Computed values

Li₂Sn in Fm3̄m, no. 225
functional: PBE
density: 3.12 g/cm³
cohesive energy: 2.19 eV/atom
states at Fermi level: 0.67 per eV per atom

caesium tin bromide (CsSnBr₃) in P1̄, no. 2
functional: r2SCAN+rVV10
formation energy: -1.35 eV per atom

AgCoF8 in C2/m
functional: r2SCAN+U
largest atomic moment: 2.22 μB
magnetisation: 0.18 T
lead of parallel spins over the best other order: 0.0 meV per magnetic atom

CsP2O4N in Pmn21
functional: r²SCAN
shear modulus: 17 GPa
Young's modulus: 42 GPa

K₃TaS₄ in I4̄3m, no. 217
functional: G0W0 with the Bethe-Salpeter equation (from r2SCAN)
calculated optical gap by G0W0 and the Bethe-Salpeter equation: 3.46 eV
energy of the lowest direct exciton by G0W0 and the Bethe-Salpeter equation: 3.46 eV
calculated binding energy of the exciton that the optical gap counts: 0.97 eV

Ba₂Sr₂Os₂O₉ in R3̄m, no. 166
functional: a learned potential, on a structure that the potential relaxed and DFT didn't
volume by a learned potential, on a structure that it relaxed and DFT didn't: 15.67 Å³ per atom
formation energy by a learned potential, on a structure that it relaxed and DFT didn't: -2.168 eV per atom
energy above rivals by a learned potential, on a structure that it relaxed and DFT didn't: 137 meV per atom

matlockite (PbClF) in P4/nmm
functional: HSE06
volume: 20.7 Å³ per atom
lab value: volume 20.32 Å³/atom (diffraction)

K₂VBr₂F₄ in I4/mmm, no. 139
functional: r²SCAN
largest atomic moment: 0.77 μB
magnetisation: 0.06 T
lead of parallel spins over the best other order: 0.0 meV per magnetic atom

SnI2 in Pnma
functional: r2SCAN+rVV10
formation energy: -0.52 eV per atom
lab value: SnI2 (C2/m): formation enthalpy -143.9 kJ/mol (298.15 K)

copper manganite (CuMn₂O₄) in P4₁22, no. 91
functional: r²SCAN
density: 5.41 g/cm³
energy above competing phases: 75 meV/atom
cohesive energy: 4.76 eV/atom
lab value: CuMn2O4 (Fd-3m): density 5270 kg/m³

orthorhombic CaVO3 in Pnma
functional: r2SCAN+U
largest altermagnetic splitting: 0.04 eV
mean altermagnetic splitting: 0.006 eV
lead of the best altermagnetic order over the best other: 10.1 meV per magnetic atom

Co₅H in P1̄, no. 2
functional: r²SCAN
magnetic moment: 1.44 μB per atom

Ag3Pd2Mo2Cl13 in P-1
functional: r2SCAN+U+rVV10
density: 4.25 g/cm³
energy above competing phases: 60 meV/atom

Bi₃O₃(OH)S in Cmc2₁, no. 36
functional: r2SCAN+rVV10
calculated band gap: 1.36 eV

PbHfSe₃ in P2₁/m, no. 11
functional: r2SCAN+rVV10
volume: 28.9 Å³ per atom

PdF2 in I41/amd
functional: r²SCAN
bulk modulus: 61 GPa